Simulation summary

Within PET-MAD-S 1.6 (machine-learned potential), MgZn$_{2}$O$_{3}$ (space group I$\bar{4}$m2) is found to have a volume of 11.8 Å³/atom.
Within MS2, B$_{2}$SbP (space group P$\bar{4}$m2) is found to have a volume of 14.4 Å³/atom.
hR3-calcium disilicide (at 2 GPa) was studied in PET-MAD-S 1.6 (machine-learned potential), where its volume equals 21.8 Å³/atom. Measurements on CaSi2 (P-3m1) at ambient pressure find a volume of 22.25 Å³/atom (diffraction).
rock-salt NaCl (space group Fm-3m) was studied in PBE+D3(BJ), where its volume equals 22.1 Å³/atom. In the lab, it shows a volume of 22.43 Å³/atom (diffraction).